Computed values

compound, symmetry, case, functional, V/N [Å3/atom], measured
BrF₅Li₆, "P2/m, no. 10", at a pressure of 4 GPa, GGA-PBE, 10.3, -
AsNO₂Sr, "P4/mmm, no. 123", -, GGA-PBEsol, 11.5, -
CuLiO, "I4/mmm, no. 139", -, GGA-PBE, 11.7, volume 11.50 Å³/atom (diffraction)
Mo3InSe3, P63/m, +3% uniaxial strain along [11-20], DFT-LDA, 20.9, -
Hf3TiAl2C2, P-6m2, -, r²SCAN, 15.9, -
C₆Ni, "P6/mmm, no. 191", -, r²SCAN+rVV10, 8.2, -
CsScSeTe, Pmm2, -, SevenNet-l3i5 (machine-learned potential), 45.1, -
BiSe₄V, "Cmmm, no. 65", -, MACE-MPA-0 (machine-learned potential), 26.9, -